DFT results

Co$_{3}$Al$_{2}$Ge$_{2}$ (Immm) by PBEsol -> density of states within about 0.2 eV of the Fermi energy 0.473 states/eV per atom, Hill-averaged shear modulus G$_{H}$ 91.31 GPa, E$_{VRH}$ 231.5 GPa, Hill-averaged Poisson ratio 0.268, polycrystalline longitudinal sound velocity 6.389 km s⁻¹, shear sound speed (polycrystalline) 3.598 km s⁻¹
magnesium telluride (F$\bar{4}$3m), ε$_{biax}$ = -3% in the (111) plane by PBEsol on HSE06 bands + spin-orbit coupling -> spherically averaged electron mobility μ$_{n}$ (300 K) 335.0 cm² V⁻¹ s⁻¹, electron mobility (strain-plane average, 300 K) 314.2 cm² V⁻¹ s⁻¹, μ$_{e}$,⊥(300 K) along the strain-plane normal 376.5 cm² V⁻¹ s⁻¹, one-third of the trace of the hole mobility tensor at 300 K 71.79 cm² V⁻¹ s⁻¹, in-plane averaged hole mobility μ$_{h}$ (strained plane, T = 300 K) 96.25 cm² V⁻¹ s⁻¹
Ti4IrAu (P4/mmm) by HSE06 -> Hill-averaged shear modulus G$_{H}$ 88.84 GPa, E$_{VRH}$ 227.5 GPa, c$_{11}$ 315.3 GPa, c$_{12}$ 89.92 GPa, c$_{13}$ 139.3 GPa, c$_{33}$ 201.5 GPa
BaAu4ZnIn (I-4m2) by HSE06 -> bulk modulus B$_{0}$ 75 GPa
LuCuCd (P6$_{3}$/mmc) by HSE06 -> ΔH$_{f}$ -0.2 eV/atom
Rb$_{2}$HfCl$_{2}$I$_{4}$ (C2/m) by HSEsol -> calculated energy band gap 3.3 eV
KAgZnSeS (P$\bar{1}$) by SOGGA -> conduction-band effective mass 0.29 m0
In3AlP3Sb (R3m) by vdW-DF2 (remark: without LO-TO splitting) -> ω$_{max}$(Γ) 305 1/cm
V$_{4}$CN (P$\bar{3}$m1) by HSE06 (remark: without LO-TO splitting) -> ω$_{max}$(Γ) 709 1/cm
macedonite (PTO), uniaxially strained by +1.5% along [110], zero transverse strain by r2SCAN -> strain energy per atom 2.169 meV per atom, uniaxial tensile stress (negative in compression) 3.958 GPa
VIr (Pm$\bar{3}$m) by HISS -> net magnetic moment μ 1.0 μB/atom
rock-salt hafnium mononitride, uniaxially strained by +2.4% along [111], zero transverse strain by PBEsol+SOC -> density of states within about 0.2 eV of the Fermi energy 0.302 states/eV per atom, ⟨v$_{F}$⟩ 10.64 10⁵ m/s, strain energy per atom 8.944 meV per atom, uniaxial tensile stress (negative in compression) 10.18 GPa
zinc(II) oxide (F$\bar{4}$3m) by CHGNet 0.3.0 (machine-learned potential) (remark: without LO-TO splitting) -> ω$_{max}$(Γ) 336 1/cm [experiment: ZnO (P63mc): highest zone-centre phonon 552 cm⁻¹ (the silent B1 mode, at 10 K, by inelastic neutron scattering, on a single crystal)]
ZrAuZn4 (P6/mmm), -0.8% biaxial strain in the (11-20) plane by mBEEF -> density of states within about 0.2 eV of the Fermi energy 0.377 states/eV per atom
Mg$_{3}$PtAl$_{3}$Si$_{2}$ (P$\bar{6}$2m) by r2SCAN -> cell volume per atom 17 Å³ per atom
Bi$_{3}$SbTe$_{6}$ (Cm) by MACE-MPA-0+D3(BJ) (machine-learned potential) -> ΔH$_{f}$ -0.2 eV/atom
Hf$_{3}$RuZn$_{2}$ (P4/mmm) by PBEsol -> ρ(300 K) 33 micro-ohm cm
GdAgO (P4/nmm) by PBEsol+SOC -> net magnetic moment μ 2.3 μB/atom
GdNiO3 (R-3c) by PBEsol+U -> calculated energy band gap 0.0 eV
AgLaPtAu (R3m) by BEEF-vdW -> cell volume per atom 23 Å³ per atom
Cs$_{2}$MgPbCl$_{6}$ (Fm$\bar{3}$m) by PBEsol (remark: without LO-TO splitting) -> ω$_{max}$(Γ) 277 1/cm
PdNi$_{2}$Tl (P4/mmm) by HSE06 -> net magnetic moment μ 0.4 μB/atom
KTaO3 (Pm-3m), started as Pm-3m by BEEF-vdW -> cell volume per atom 13 Å³ per atom [experiment: volume 12.69 Å³/atom (298 K, diffraction)]
K2HgTe (Fm-3m) by PBEsol -> static k value 15
MgCdZn$_{2}$O$_{4}$ (Cmmm) by PBEsol (remark: doubtful) -> reciprocal of the direction-averaged inverse hole effective mass 0.809 m0
ZnIn$_{2}$SnO$_{6}$ (R3), uniaxially strained by -1.2% along [0001] by r²SCAN+rVV10 -> cell volume per atom 12 Å³ per atom
Zr3SeTe5 (P3m1), +1.6% biaxial strain in the (0001) plane by rVV10 -> calculated energy band gap 0.0 eV
Zn2SnSiP4 (I-4) by PBEsol -> cell volume per atom 20 Å³ per atom
AgCuZnSnTe4 (I-4) by HSE06 -> calculated lowest direct band-gap energy E$_{dir}$ 0.415 eV, reciprocal of the direction-averaged inverse hole effective mass 0.141 m0
Ba2 La1 O6 Ru1 (R-3), +1% [0001] uniaxial strain by r2SCAN (remark: not the ground state) -> largest on-site spin moment 1.821 Bohr magnetons, strain energy per atom 0.492 meV per atom, uniaxial tensile stress (negative in compression) 0.996 GPa [experiment: unstrained Ba2 La1 O6 Ru1 (P-1): ordered moment 1.96 μB (powder, for Ru, neutron diffraction)]
titania(B) (C2/m), uniaxially strained by +1% along [010] by SCAN0 -> calculated energy band gap 5.4 eV [experiment: TiO2 (TiO2 (B), C2/m): band gap 3.0 eV (n-type)]
Au$_{8}$Al (I4/mmm) by PBEsol -> cell volume per atom 17 Å³ per atom